First-principles data

* EuPd2Si2 in I4/mmm: r2SCAN+rVV10 cohesive energy 5.05 eV per atom
* Pb4V2O4(Se2O5)(SeO3)4 in Fdd2: PBE+U theoretical least direct gap 2.49 eV
* ceria (CeO2) in Fm-3m: GGA-PBE lattice constant a 5.464 Å [measured: a = 5.411 Å (fluorite, powder, after six TPR/OSC redox cycles, XRD)]
* TmZn in Pm-3m: PBE0 lattice constant a 3.523 Å [measured: a = 3.514 Å (diffraction)]
* GdIr2 in Fd-3m: vdW-DF3-opt2 magnetic moment 2.3 μB/atom [measured: saturation moment per atom = 2.3 μB (MgCu2 type, 0 K)]
* AgAuTe4 in P2/c: HSEsol isotropic shear modulus 22.6 GPa, isotropic Young's modulus 56.7 GPa, isotropic Poisson's ratio 0.253, elastic constant C11 70.6 GPa, elastic constant C12 28.7 GPa, elastic constant C13 26.5 GPa
* spinel ZnCr2O4: vdW-DF-cx spin moment of Cr 2.32 μB
* K3CdB5O10 in P21/c: HSEsol (remark: it relaxed far from the starting structure) volume 14 Å³/atom [measured: volume = 13.75 Å³/atom (296 K, diffraction)]
* KEuSiS4 in P21: LAK magnetic moment 0.9 μB/atom
* spinel LiTi2O4: r2SCANh spin moment of Ti 0.34 μB
* ZrIr in Pm-3m: rVV10 spin moment of Ir 0.00 μB
* berthierite (FeSb2S4) in Pnma: PBE0 Debye temperature 231 K [measured: Debye temperature = 247 K (orthorhombic berthierite, ceramic, calorimetric, heat capacity below 6 K)]
* (NH4)6Sb4(SO4)3F12 in P3, crystal structure from r2SCAN with D4 dispersion: r2SCAN meta-GGA (remark: of the electrons alone, at long wavelengths) refractive index 1.60, birefringence 0.00916
* ZrPd in Cmcm: r2SCAN+rVV10 lattice constant a 3.348 Å, lattice constant b 10.379 Å, lattice constant c 4.332 Å
* rock salt LiCl in Fm-3m: r2SCAN0 (remark: of the electrons alone, at long wavelengths) refractive index 1.66, birefringence 0.000 [measured: refractive index = 1.662 (NaCl type, at 589 nm, 291 K)]
* pyrite-type PtAs2: r2SCANh Debye temperature 398 K [measured: Debye temperature = 325 K (approximate)]
* B2 ZrRu in Pm-3m: optB86b-vdW volume 17 Å³/atom [measured: volume = 17.21 Å³/atom (diffraction)]
* BaCoF4 in Cmc21: revPBE (remark: of the electrons alone, at long wavelengths) refractive index 1.64, birefringence 0.112
* BaCuTeF in P4/nmm: r2SCAN+D3 formation energy -2.1 eV/atom
* Sc2Co in I4/mcm: r2SCAN+D4 lattice constant a 6.302 Å, lattice constant c 5.603 Å [measured: a = 6.375, c = 5.616 Å (CuAl2 type)]
* rutile MnF2 in P42/mnm, on the r2SCAN+U structure: r2SCAN+U with independent particles and r2SCAN+U's gap electronic permittivity 2.35 [measured: electronic permittivity = 2.25 (rutile, single crystal, along c, infrared reflectivity)]
* Na2Ti3O7 in P21/m: r2SCAN+rVV10 volume 12 Å³/atom [measured: volume = 12.16 Å³/atom (diffraction)]
* CuF in F-43m: optB88-vdW volume 14 Å³/atom
* Na2SO3 in P-3: GGA-PBEsol volume 13 Å³/atom [measured: volume = 13.10 Å³/atom (diffraction)]
* CsInCl3 in I4/m: vdW-DF-cx volume 31 Å³/atom
* Sr2SnS3F2 in Pnma: revPBE lattice constant a 6.090 Å, lattice constant b 19.303 Å, lattice constant c 6.142 Å [measured: a = 5.936, b = 18.842, c = 5.949 Å (diffraction, on the paper's own axes)]
* ErPt2 Laves phase: BEEF-vdW formation energy -1.1 eV/atom [measured: formation enthalpy = -323.3 kJ/mol, or -1.117 eV/atom (powder, direct synthesis calorimetry)]
* hcp Hf in P63/mmc: MS2 isotropic shear modulus 60.6 GPa, isotropic Young's modulus 155 GPa, isotropic Poisson's ratio 0.277, elastic constant C11 196 GPa, elastic constant C12 72.8 GPa, elastic constant C13 73.5 GPa [measured: shear modulus = 56 GPa (293 K), Young's modulus = 141 GPa (293 K), Poisson's ratio = 0.289 (hcp), C11 = 181.1 GPa (hexagonal, single crystal, 293 K), C12 = 74.5 GPa (single crystal), C13 = 66.1 GPa (hcp, single crystal, 298 K, contains 4.1 mass% Zr)]
* L21 Co2FeGa: OFR2 formation energy -0.3 eV/atom [measured: formation enthalpy = -103.2 kJ/mol, or -0.2674 eV/atom (powder, 298 K, high-temperature direct synthesis calorimetry)]
* cubic perovskite BaIrO3: AM05 magnetic moment 0.0 μB/atom [measured: BaIrO3 (C2/m): net moment = 0.006 μB/atom (a weak ferromagnet's, saturated only at 20 T, at 5 K)]
* perovskite KMgF3 in Pm-3m: r2SCAN+D4 theoretical band gap 8.3 eV
* B1 CaO: optB86b-vdW longitudinal speed of sound 8.06 km/s, transverse speed of sound 4.86 km/s, Debye temperature 668 K [measured: longitudinal speed of sound = 8.12 km/s (rock salt, polycrystal), transverse speed of sound = 4.92 km/s (298 K), Debye temperature = 671 K (300 K, from elastic constants)]